Calculated properties

Mg2Pd3Sb4 (space group I4/mmm, tetragonal) by r2SCAN → density 7.01 g/cm³, energy above competing phases 236 meV/atom, cohesive energy 3.20 eV/atom, states at Fermi level 0.39 per eV per atom
stannite Cu2HgGeTe4 (space group I-42m, tetragonal) by HSE06 with spin-orbit coupling → band gap with spin-orbit coupling in HSE06 0.18 eV, split-off energy of the valence edge in HSE06 0.741 eV, spin splitting at the valence edge in HSE06 8 meV, spin splitting at the conduction edge in HSE06 8 meV, linear coefficient of the conduction edge's spin splitting in HSE06 1.04 eV Å, share of Rashba's pattern in the conduction edge's spins in HSE06 0.00 %
GaC3NH12 (space group R3m, rhombohedral) by HSE06 → calculated least direct gap 6.97 eV
In3Ga5O12 (space group Ia-3d, cubic) by G0W0 with spin-orbit coupling → calculated band gap 3.83 eV
Zr2Pd (space group Cmcm, orthorhombic) by r2SCAN → volume 20.0 Å³ per atom; vs observed: Zr2Pd (I4/mmm): volume 19.87 Å³/atom (diffraction)
Ca2Si2Sb3P (space group C2) by r2SCANh → calculated band gap 1.17 eV
tin sesquioxide (Sn2O3) (space group R-3, rhombohedral) by rev-vdW-DF2 → volume 17.4 Å³ per atom
spinel MgSc2Se4 (space group Fd-3m), (100) surface by r2SCAN+rVV10 → surface energy 0.66 J/m²
titanium monosulfide (TiS) (space group P63/mmc, hexagonal) by r2SCAN+rVV10 → width of the hyperbolic range of photon energy 0.00 eV, chroma C* 3, lightness L* 79, redness a* 0.00, yellowness b* 3, least plasma energy over polarisations 3.37 eV
GaTi3N2 (space group P63/mmc) by r2SCAN → density 5.68 g/cm³, energy above competing phases 21 meV/atom, cohesive energy 5.93 eV/atom, states at Fermi level 0.58 per eV per atom
MgZn2As2 (space group P-3m1) by HSE06 → formation energy -0.43 eV per atom
zinc-blende aluminum arsenide by HSE06, on the structure from r2SCAN+rVV10, of the electrons alone, at long wavelengths → birefringence in HSE06 0.000, refractive index in HSE06 2.852; vs observed: refractive index 3.3 (zincblende, about 540-590 nm where possible)